Calculated properties

| crystal | symmetry | case | measured | functional | remark | result |
|---|---|---|---|---|---|---|
| AgGaSe₂ | #31 | - | AgGaSe2 (I-42d): volume = 24.42 Å³/atom (diffraction) | PET-OMAD-S (machine-learned potential) | - | average volume per atom 24.7 Å³ per atom |
| Ga₃B₂NAs₄ | #160 | - | - | MACE-MPA-0 (machine-learned potential) | - | wavenumber of the lowest-lying optical phonon at the Brillouin zone centre (negative if imaginary) 42.64 cm^-1 |
| ZnO | #186 | -1% biaxial strain in the (11-20) plane | - | r²SCAN | - | average volume per atom 11.7 Å³ per atom |
| alpha-WO₃ | #129 | - | - | HSE | without LO-TO splitting | top zone-centre optical mode 1078 cm^-1 |
| SrVNO2 | P4mm | - | - | PET-OMAD-S (machine-learned potential) | - | mean phonon thermal conductivity κph at a temperature of 300 K 8.486 W/m·K; lattice thermal conductivity κ⊥ (normal to c) at 300 K 9.789 W/m·K; phonon thermal conductivity along the c-axis at 300 K 5.878 W/m·K; average lattice thermal conductivity of the isotopically pure crystal at 300 K 8.506 W/m·K |
| TaWN | #157 | - | - | GGA-PBEsol | - | electron-phonon resistivity at 300 K 56.3 μΩ cm |
| GaNbF₆ | #225 | - | - | GGA-PBEsol | doubtful | conduction-band effective mass 5.79 m₀ |
| BaCaAg2Zn2 | P-3m1 | - | - | optB88-vdW | - | average volume per atom 24.7 Å³ per atom |
| Ti₂Pt₂GeSi | #160 | -3% biaxial strain in the (0001) plane | - | MACE-MPA-0 (machine-learned potential) | - | strain-induced change in total energy 26.79 meV per atom; ⟨σ∥⟩ (tension positive) -8.194 GPa |
| Ti₃V₃C₄Si₂ | #156 | - | - | GGA-PBEsol | - | average volume per atom 11.0 Å³ per atom |
| NaBaZr₂O₆ | #123 | - | - | GGA-PBEsol | - | C33 319.7 GPa; C44 60.40 GPa; Poisson's ratio (Hill) 0.301; vL (polycrystal) 6.947 km/s; isotropic aggregate VS 3.708 km/s; θD from the mean sound velocity 506.9 K |
| MoB₃ | #12 | - | - | GGA-PBEsol | - | bulk modulus K 282 GPa |
| HfNbAg | #129 | - | - | WC | - | mean density of states in a window of roughly ±0.2 eV centred on EF 0.836 states/eV per atom |
| YRhAl₅ | #123 | - | - | HSE | - | mean density of states in a window of roughly ±0.2 eV centred on EF 0.227 states/eV per atom |
| CaSnS2 | P4/mmm | +3% biaxial strain in the (001) plane, other dimensions held | - | r2SCAN+rVV10 | - | strain-induced change in total energy 19.70 meV per atom; ⟨σ∥⟩ (tension positive) 4.104 GPa |
| B₂Cl₃I₃ | #174 | - | - | LDA | doubtful: it relaxed to a cell whose proportions differ from the given one's by over 8% | hole effective mass mh* harmonically averaged over directions 2.777 m₀; isotropic shear modulus μ (Hill approximation) 3.85 GPa; aggregate Young's modulus Y (VRH) 9.94 GPa; C11 15.00 GPa; C12 1.33 GPa |
| Zr2Pt2AlSb | I-42d | - | - | LDA | doubtful: it includes the strain energy of another functional's geometry | ΔHf -1.05 eV/atom |
| Cu₂InGaS₄ | #82 | -0.75% uniaxial strain along [110] | - | HSE | - | wavenumber of the lowest-lying optical phonon at the Brillouin zone centre (negative if imaginary) 74.61 cm^-1 |
| C49 ZrSi₂ | - | at 6 GPa | - | PET-OMat-S (machine-learned potential) | without LO-TO splitting | top zone-centre optical mode 446 cm^-1 |
| ScRhZn₃Cd | #160 | - | - | AM05 | - | average volume per atom 15.4 Å³ per atom |
| Ba₂Ag₂SeTeF₂ | #99 | +1.5% biaxial strain in the (100) plane | - | HSE | without LO-TO splitting | top zone-centre optical mode 246 cm^-1 |
| TiNbGeC | #187 | - | - | PET-OMat-S (machine-learned potential) | - | wavenumber of the lowest-lying optical phonon at the Brillouin zone centre (negative if imaginary) 96.19 cm^-1 |
| Cs₂KNa₃F₆ | #5 | - | - | GGA-PBEsol | doubtful | hole effective mass mh* harmonically averaged over directions 2.275 m₀ |
| Pb₂Sc₂STe₄ | #160 | - | - | rVV10 | - | wavenumber of the lowest-lying optical phonon at the Brillouin zone centre (negative if imaginary) 19.49 cm^-1 |